[HSE06@PBE] CdCl₂ (R3̄m), atomically thin sheet, thickness of 2 layers: electron affinity = 3.9 eV
[DFT (PBEsol)] 4H-ZnSe: volume = 22 Å³/atom; vs lab value: ZnSe (F-43m): volume 22.55 Å³/atom (diffraction)
[DFT (PBE)] CdBr₂, neutral missing bromine atom in a sheet, 36 atoms per supercell: ionization energy = 4.7 eV
[DFT (PBE)] Ga₄SbP₃ (P4̄3m): shear modulus (Hill average) = 43.21 GPa, Young's modulus (Hill average) = 106.2 GPa, energy of mixing from GaSb and GaP in the F-43m structure = 62.51 meV/atom, Poisson's ratio (Hill average) = 0.230, Vickers hardness (empirical estimate) = 6.525 GPa, longitudinal speed of sound in a polycrystal = 5.251 km/s